Calculated properties

Q: What does DFT (r2SCAN) give for Pt$_2$Co (I4$_1$/amd) (remark: doubtful)?
A: The electronic density of states near the Fermi level (within about 0.4 eV) is 0.791 states/eV per atom.

Q: What does hybrid DFT (HSE06) give for a neutral Cu-on-Pd antisite (site 3 of 3) in Pd5CuGa6 (C2/m) (36-atom cell) (remark: doubtful: the average over energy may be far from the value at the Fermi level itself, and can even change the other way)?
A: The electronic density of states near the Fermi level (within about 0.4 eV) is 0.238 states/eV per atom.

Task: estimate the DFT (r2SCAN) result for the neutral In$_\text{Sn}$ defect (4-fold site) in Sn$_3$InRh$_4$La$_2$ (P$\bar{4}$m2) (periodic cell with 30 atoms).
Answer: electronic density of states near the Fermi level (within about 0.4 eV) 0.695 states/eV per atom

Q: What does DFT (r2SCAN) give for Ti$_5$Se$_4$ (I4/m)?
A: The electronic density of states near the Fermi level (within about 0.4 eV) is 0.702 states/eV per atom.

Q: What does DFT (r2SCAN) give for the Ti$_\text{Cr}$ defect in ZnPd$_9$Cr$_2$ (P4/mmm) (1/8 substitution) (remark: not the ground state)?
A: The electronic density of states near the Fermi level (within about 0.4 eV) is 1.022 states/eV per atom, the near-E$_F$ spin polarization is 33.12 %, the M$_{tot}$ per cell is 20.33 μB and the highest spin moment of any atom is 3.362 μB.

Q: What does hybrid DFT (HSE06) give for a neutral Pd vacancy in CaPdAu (C2/m) (36-atom cell)?
A: The electronic density of states near the Fermi level (within about 0.4 eV) is 0.290 states/eV per atom.

Task: estimate the DFT (r2SCAN) result for NiPt$_5$P (P4/mmm) (remark: not the ground state; doubtful).
Answer: electronic density of states near the Fermi level (within about 0.4 eV) 1.076 states/eV per atom

Q: What does vdW-DF-cx give for Sn$_7$Co$_2$La$_3$ (P2/m)?
A: The electronic density of states near the Fermi level (within about 0.4 eV) is 0.637 states/eV per atom.

Q: What does rVV10 give for a neutral Pt vacancy (next to 6 Se) in Nb2Pt3S8Se2 (P-3m1) (45-atom cell) (remark: doubtful: the cells may differ in a second way, such as a distortion that only some of them made, so their differences needn't come from the stated change)?
A: The electronic density of states near the Fermi level (within about 0.4 eV) is 0.378 states/eV per atom.

Q: What does DFT (r2SCAN) give for a neutral H interstitial in LaZrCo10 (Pmmm) (24-atom cell)?
A: The electronic density of states near the Fermi level (within about 0.4 eV) is 0.938 states/eV per atom, the near-E$_F$ spin polarization is -65.95 %, the M$_{tot}$ per cell is 29.19 μB and the highest spin moment of any atom is 1.735 μB.

Task: estimate the r²SCAN+SOC result for the Ba$_\text{La}$ defect (14-fold site) in Pb$_3$AgLa$_5$ (P6$_3$/mcm) (1/20 substitution).
Answer: electronic density of states near the Fermi level (within about 0.4 eV) 0.908 states/eV per atom

Task: estimate the hybrid DFT (HSE06) result for L21 AlFeCo$_2$ (remark: doubtful: the cells may be in different spin or electronic states, so their differences needn't come from the stated change).
Answer: electronic density of states near the Fermi level (within about 0.4 eV) 0.490 states/eV per atom, near-E$_F$ spin polarization -43.48 % and highest spin moment of any atom 3.173 μB
Experimentally, CoFe0.5Al0.5 (Pm-3m) has an ordered moment of 2.68 μB (film, 10 nm, for Fe, 300 K, XMCD sum rules).

Task: estimate the DFT (r2SCAN) result for the neutral Sc$_\text{Sb}$ defect in Sc$_6$Sb$_2$As$_3$Te (C2/m) (periodic cell with 36 atoms).
Answer: electronic density of states near the Fermi level (within about 0.4 eV) 0.449 states/eV per atom

Task: estimate the optB86b-vdW result for Hf2CrSi2 (P4/mbm).
Answer: electronic density of states near the Fermi level (within about 0.4 eV) 0.539 states/eV per atom

Q: What does HSE12 give for the Bi$_\text{Si}$ defect in Fe$_2$Si (P$\bar{3}$m1) (1/12 substitution)?
A: The electronic density of states near the Fermi level (within about 0.4 eV) is 0.296 states/eV per atom, the near-E$_F$ spin polarization is -44.02 %, the M$_{tot}$ per cell is 58.81 μB and the highest spin moment of any atom is 3.122 μB.

Task: estimate the DFT (r2SCAN) result for the neutral Va$_\text{Ca}$ defect in Pd$_9$Ca$_2$Sb$_4$ (P$\bar{3}$m1) (periodic cell with 45 atoms).
Answer: electronic density of states near the Fermi level (within about 0.4 eV) 0.458 states/eV per atom